Calculated properties

CsNdO2 (R-3m) by SevenNet-l3i5 (machine-learned potential) → cell volume per atom 21 Å³ per atom [expt.: CsNdO2 (P63/mmc): volume 20.03 Å³/atom (diffraction)]
N (C2/c), uniaxial [001] strain of -1% by rev-vdW-DF2 (remark: doubtful) → cell volume per atom 21 Å³ per atom
TiClI$_3$ (P6$_3$mc), P = 1.5 GPa by r2SCAN+D3(BJ) → cell volume per atom 36 Å³ per atom
Pb2SnSeTe2 (C2) by PBE0 → cell volume per atom 32 Å³ per atom